First-principles data

Formula; Symmetry; Functional; Atomic volume [Å^3/atom]; expt.
CrB4; Pnnm; r2SCAN; 7.3; CrB4 (Immm): volume 7.45 Å³/atom (diffraction)
Fe7Ni3; P4/mmm; r2SCAN; 11.5; -